DFT results

* Zr4S7Se (P3m1), Hf substituting for Zr (site 2 of 4), 1 in 12: PBEsol0 calculated maximum gap around the Fermi energy 1.912 eV, calculated gap between the highest occupied and lowest unoccupied levels 1.912 eV
* monoclinic In4Ga4P7As (Cm): PET-OMAD-S (machine-learned potential) G_VRH 34.09 GPa, modulus of elasticity (Hill average) 87.65 GPa, Poisson's ratio (Voigt–Reuss–Hill average) 0.286, empirically predicted hardness HV 5.147 GPa
* hexagonal calcium vanadium germanide CaVGe3(10-10) slab (P63/mmc), 15.9 Å thick layer: LDA vacuum work function 4.11 eV
* monoclinic ScSbO4 (P21/c), neutral missing Sb atom (v_Sb), simulation box of 24 atoms: PBEsol+SOC (remark: doubtful: the moment doesn't fit the electron count, so bands are partly filled on this k-mesh) net μ_spin per cell 3.815 μ_B, largest local magnetic moment (spin contribution) 0.916 μ_B, max. abs. orbital moment on a single atom 0.007 μ_B
* SrY4Rh5 (P4/mmm), (110) surface, 4.8 Å film: PBEsol vacuum work function 3.17 eV
* trigonal Ni-Cu-Al compound NiCu5Al4 (P3m1), Sn substitutional on Al (Sn_Al) (site 1 of 4), doped with 25% tin: LDA mean density of states in a window of roughly ±0.4 eV centred on EF 0.529 states/eV per atom
* hexagonal Zr-Pt-Pd-Zn compound Zr3Pt2PdZn3 (P-62m): r2SCAN+SOC (remark: doubtful: it includes the strain energy of another functional's geometry) formation enthalpy -0.83 eV/atom
* cubic cesium thorium chloride Cs2ThCl6 (Fm-3m), Rb substitutional on Cs (Rb_Cs), 1 of 8 replaced: r2SCAN+D3(BJ)-ATM ΔE_sub 0.29 eV
* cubic manganese cobalt silicide Mn3CoSi(001) slab (P213), 6.0 Å thick layer: r²SCAN net magnetization 2.67 μB per atom
* monoclinic calcium monoaluminate (P21/m), Zr substitutional on Al (Zr_Al) (site 2 of 2), 1 of 8 replaced: HSE06 (remark: doubtful: differences from other cells or methods may come from unequal k-meshes, smearings or other settings) largest local magnetic moment (spin contribution) 0.364 μ_B
* monoclinic titanium molybdenum silicide Ti4Mo2Si5 (C2/c), Ga substitutional on Si (Ga_Si) (next to 4 Mo, 2 Si and 4 Ti), 1 of 20 replaced: HSE06 ΔE_sub 0.71 eV
* orthorhombic hafnium titanium antimonide HfTi2Sb (Cmcm): PBEsol mean density of states in a window of roughly ±0.2 eV centred on EF 0.746 states/eV per atom
* Nb2Fe (I4/mmm): PET-OMat-S (machine-learned potential) K0 182 GPa
* monoclinic Nb-W-Mo compound Nb2WMo8(110) slab (C2/m), 9.3 Å thick layer: r²SCAN vacuum work function 3.67 eV
* rhombohedral magnesium vanadium nitride MgVN2(11-20) slab (R-3m), 8.7 Å thick layer: r²SCAN vacuum work function 3.34 eV
* monoclinic WMo3P6As2 (Cm), Te substitutional on P (Te_P) (site 2 of 6), 1 of 18 replaced: optB88-vdW mean density of states in a window of roughly ±0.4 eV centred on EF 0.212 states/eV per atom
* orthorhombic Ge3Si2C3 (Fmm2): DD-RSH-CAM calculated maximum gap around the Fermi energy 0.820 eV, calculated gap between the highest occupied and lowest unoccupied levels 0.820 eV
* trigonal Sn2SSe3 (P3m1), Al substitutional on Sn (Al_Sn) (site 1 of 4), 1 of 12 replaced: HSE06+D3(BJ) calculated maximum gap around the Fermi energy 0.949 eV, calculated gap between the highest occupied and lowest unoccupied levels 0.000 eV
* monoclinic Mn2NiPtS4O16 (C2/m): PET-OMat-S (machine-learned potential) maximum zone-centre vibrational frequency of the computational cell 1167 1/cm
* orthorhombic barium oxide Ba3O(110) slab (Cmme), 9.0 Å thick layer: r²SCAN vacuum work function 2.09 eV
* monoclinic Ga2S2Te(010) slab (Cc), 13.9 Å thick layer: r²SCAN EA 4.40 eV
* monoclinic Cd8S4SeTe3 (Cm): optB86b-vdW (remark: doubtful: it includes the strain energy of another functional's geometry) formation enthalpy -0.52 eV/atom
* tetragonal Sr-Ru-Ir-Ga compound SrRuIrGa2(100) slab (I-4m2), 6.4 Å thick layer: MS1 (remark: doubtful: it includes the strain energy of another functional's geometry) surface energy 1.55 J/m2
* PbHfO3 (C2/m): HSE06 calculated VBM–CBM gap 3.20 eV [experimental value: PbHfO3 (perovskite, Pbam): band gap 3.4 eV (optical measurement)]
* rhombohedral nickel rhodium fluoride NiRhF6(10-10) slab (R-3), 4.3 Å thick layer: LDA vacuum work function 7.61 eV
* cubic Fe12Si3Ge (Pm-3m): PBEsol mean density of states in a window of roughly ±0.4 eV centred on EF 0.925 states/eV per atom, near-EF spin polarization 12.96 %, largest local magnetic moment (spin contribution) 2.493 μ_B, MAE (positive for easy axis) 0.000 meV atom⁻¹, volumetric magnetocrystalline anisotropy Kmc (positive for easy axis, negative for easy plane) 0.000 MJ/m³, orbital contribution to the magnetic moment of the most magnetic element 0.027 μ_B
* monoclinic HgZn4S3Te2 (Cm): HISS (remark: doubtful) hole eff. mass (directional harmonic avg.) 0.309 mₑ
* trigonal barium manganese niobate (P-3m1), neutral missing Nb atom (v_Nb), simulation box of 30 atoms: PBEsol+DMFT maximum long-time d-shell magnetic moment in the paramagnetic phase 2.980 μ_B, largest instantaneous d-shell magnetic moment 3.183 μ_B
* wolframite indium orthoniobate, Cd substitutional on In (Cd_In), 1 of 4 replaced: r2SCAN+D3(BJ)-ATM calculated maximum gap around the Fermi energy 3.694 eV, calculated gap between the highest occupied and lowest unoccupied levels 0.000 eV
* rhombohedral tantalum indium selenide Ta3In2Se6(10-11) slab (R32), 15.1 Å thick layer: r²SCAN mean density of states in a window of roughly ±0.2 eV centred on EF 0.289 states/eV per atom
* orthorhombic PbSbO2Cl (Cmcm): MACE-MPA-0 (machine-learned potential) formation enthalpy -1.46 eV/atom
* Li3NdBi2 (P-3m1): MACE-MPA-0 (machine-learned potential) volume per atom 23.7 Å³/atom [experimental value: volume 23.26 Å³/atom (200 K, diffraction)]